Task: estimate the DFT-PBEsol result for NiAs-type CuSn in P6_3/mmc.
Answer: density of states within about 0.2 eV of the Fermi level 0.329 states/eV per atom, mean Fermi velocity 11.56 10⁵ m/s, Drude plasma energy (mean over directions) 8.239 eV, Drude plasma energy (in the basal plane) 8.543 eV, Drude plasma energy (along c) 7.595 eV and resistivity times mean free path, ρλ (mean over directions) 8.963 10⁻¹⁶ Ω m²

Task: estimate the LAK result for L12 Pd3Ti (remark: doubtful).
Answer: density of states within about 0.2 eV of the Fermi level 0.366 states/eV per atom

Task: estimate the DFT-PBE result for hcp Li in P63/mmc (-3% uniaxial strain along [0001]).
Answer: density of states within about 0.2 eV of the Fermi level 0.481 states/eV per atom, mean Fermi velocity 7.668 10⁵ m/s, Drude plasma energy (mean over directions) 6.563 eV, Drude plasma energy (in the basal plane) 6.449 eV, Drude plasma energy (along c) 6.785 eV and resistivity times mean free path, ρλ (mean over directions) 9.598 10⁻¹⁶ Ω m²
Experiment gives unstrained Li (Im-3m) a plasma energy of 6.4 eV (by fitting optical data).

Q: What does RPBE give for C3Ta2Zr in I4/mmm?
A: The density of states within about 0.2 eV of the Fermi level is 0.306 states/eV per atom.

Q: What does RPBE give for hexagonal nickel monoselenide?
A: The density of states within about 0.2 eV of the Fermi level is 0.685 states/eV per atom.

Q: What does DFT-PBE give for CHfN2Zr2 in P3m1?
A: The density of states within about 0.2 eV of the Fermi level is 0.292 states/eV per atom.

Task: estimate the DFT-PBE result for Ta2RuCu in I4/mmm.
Answer: density of states within about 0.2 eV of the Fermi level 0.705 states/eV per atom and mean Fermi velocity 4.764 10⁵ m/s

Task: estimate the DFT-PBEsol result for PtCuAl3 in P3m1 (on the lattice of NiCuAl3).
Answer: density of states within about 0.2 eV of the Fermi level 0.194 states/eV per atom, Drude plasma energy (mean over directions) 5.614 eV, Drude plasma energy (in the basal plane) 5.883 eV, Drude plasma energy (along c) 5.032 eV, resistivity times mean free path, ρλ (mean over directions) 15.05 10⁻¹⁶ Ω m² and resistivity times mean free path, ρλ (in the basal plane) 13.84 10⁻¹⁶ Ω m²

Q: What does vdW-DF-cx give for In5Sn in R32?
A: The density of states within about 0.2 eV of the Fermi level is 0.480 states/eV per atom.

Q: What does DFT-PBE give for NiAs-type zirconium monotelluride?
A: The density of states within about 0.2 eV of the Fermi level is 0.393 states/eV per atom.

Task: estimate the DFT-PBEsol result for Cu in Fm-3m.
Answer: density of states within about 0.2 eV of the Fermi level 0.297 states/eV per atom, mean Fermi velocity 10.96 10⁵ m/s, shear modulus (Hill average) 58.67 GPa, Young's modulus (Hill average) 157.4 GPa, elastic constant C11 204.9 GPa and elastic constant C12 145.1 GPa
As measured, it has a shear modulus of 48.3 GPa (fcc), a Young's modulus of 117 GPa (bulk material), a C11 of 168.4 GPa (single crystal, 300 K) and a C12 of 122.5 GPa (fcc, single crystal, 298 K).

Q: What does DFT-PBEsol give for MoNTi in I4_1md (at the lattice parameters of WMoN)?
A: The density of states within about 0.2 eV of the Fermi level is 0.748 states/eV per atom, the Drude plasma energy (mean over directions) is 3.229 eV, the Drude plasma energy (in the basal plane) is 3.519 eV, the Drude plasma energy (along c) is 2.552 eV, the resistivity times mean free path, ρλ (mean over directions) is 13.00 10⁻¹⁶ Ω m² and the resistivity times mean free path, ρλ (in the basal plane) is 11.68 10⁻¹⁶ Ω m².